DFT results

1. monoclinic P₄O₈ [C2/c]: r2SCAN+D4 V/N 13 Å3/atom
2. Co2ZrTa2Te4 [P-3m1]: r2SCAN+rVV10 V/N 25 Å3/atom
3. hexagonal Sc₆NiTe₂ [P6̄2m]: DFT (PBE) V/N 22 Å3/atom
4. cubic Ti₂CoH₆ [Fm3̄m]: DFT (r2SCAN) V/N 7 Å3/atom
5. monoclinic Li₂ZnO₂ [Cm]: hybrid DFT (HSE06) V/N 10 Å3/atom
6. orthorhombic VIBr₂ [Cmcm]: r2SCAN+rVV10 V/N 31 Å3/atom
7. monoclinic P₄TeS₄ [P2₁]: r2SCAN+D4 V/N 27 Å3/atom
8. cubic Eu₂FeH₆ [Fm3̄m]: DFT (r2SCAN) V/N 11 Å3/atom
9. trigonal ZrGe₂O₆ [P3̄1m]: DFT (PBE) V/N 11 Å3/atom
10. tetragonal KRhPtSb₂ [P4/nmm]: DFT (r2SCAN) V/N 26 Å3/atom
11. tetragonal FeAuF₆ [I4/m]: r2SCAN+U V/N 16 Å3/atom
12. monoclinic AgInS₂ [Cm]: DFT (PBE) V/N 51 Å3/atom; vs experiment: AgInS2 (R-3m): volume = 19.76 Å³/atom (diffraction)
13. hexagonal EuCdSn [P6̄2m]: r2SCAN+rVV10 V/N 27 Å3/atom
14. trigonal Cs₂LiCrF₆ [P3̄m1]: r2SCAN+U V/N 17 Å3/atom
15. tetragonal K₂Ni₅P₅ [I4/m]: r2SCAN+rVV10 V/N 19 Å3/atom
16. orthorhombic MgInBr₃ [Pnma]: r2SCAN+rVV10 V/N 28 Å3/atom; vs experiment: volume = 28.69 Å³/atom (diffraction)
17. tetragonal YCu₂Si₂ [I4/mmm]: DFT (r2SCAN) V/N 16 Å3/atom
18. orthorhombic SnBrF [Pnma]: vdW-DF-cx V/N 24 Å3/atom
19. rhombohedral Ba₂BeWO₆ [R3m]: PBE0 V/N 14 Å3/atom
20. trigonal ordered NbSe₁.₅S₀.₅ [P3m1]: r2SCAN+rVV10 V/N 22 Å3/atom
21. tetragonal K₂GeO₂F₂ [I4/mmm]: DFT (r2SCAN) V/N 13 Å3/atom
22. KYbCl3 [Pnma]: DFT (PBE) V/N 30 Å3/atom
23. rhombohedral BaGeF₆ [R3̄m]: DFT (PBE) V/N 15 Å3/atom; vs experiment: volume = 13.63 Å³/atom (diffraction)
24. tetragonal RbF₂ [I4/mmm]: PBE0 V/N 22 Å3/atom